Computed values

- SnGeS4, free-standing 2D crystal: revPBE ionization potential (IP) 6.47 eV
- cadmoselite (cadmium(II) selenide), -0.8% biaxial strain in the (0001) plane: PET-MAD-S 1.6 (machine-learned potential) minimum optical phonon frequency ω_min at the Γ point (imaginary modes negative) 38.08 cm^-1
- TaVS5 (I4mm), at 4 GPa: WC DOS near E_F (about ±0.2 eV) 0.526 states/eV per atom
- half-Heusler ZrPdSn: GW (G0W0 from PBE) theoretical lowest direct bandgap 1.573 eV
- sodium nickel dioxide (P6_3/mmc): DFT (PBE) DOS near E_F (about ±0.2 eV) 0.930 states/eV per atom, max. atomic spin moment m_s 0.000 μB, spin polarization ratio near the Fermi energy 94.18 % [observed: NaNiO2 (monoclinic Jahn-Teller distorted layered structure, C2/m): ordered moment 1 μB (powder, for Ni, neutron diffraction)]
- HfSiC2 (P3m1): DFT (PBEsol) electron effective mass m* 0.73 m0
- CoCu4O5 (P3m1): PET-OMat-S (machine-learned potential) volume 11.7 A^3/atom
- K2TaNbO6 (R-3m): SevenNet-0 (machine-learned potential) formation energy -2.59 eV per atom
- GaAl3N4 (P-4m2), at 5 GPa: HSE06@PBE theoretical VBM–CBM gap 4.54 eV [observed: Al0.75Ga0.25N (alloy, wurtzite, P63mc): band gap 5.25 eV (film, 300 K, deep-UV photoluminescence)]
- ZrSn2S3Se3 (Cm): rev-vdW-DF2 (remark: doubtful: the gap is so narrow that the bands may be inverted) reciprocal of the direction-averaged inverse hole effective mass 0.419 m0
- HfZrTiS6 (R3): PBE+D3(BJ) reciprocal of the direction-averaged inverse hole effective mass 0.530 m0
- BeZnS2 (P3m1): AM05 formation energy -0.83 eV per atom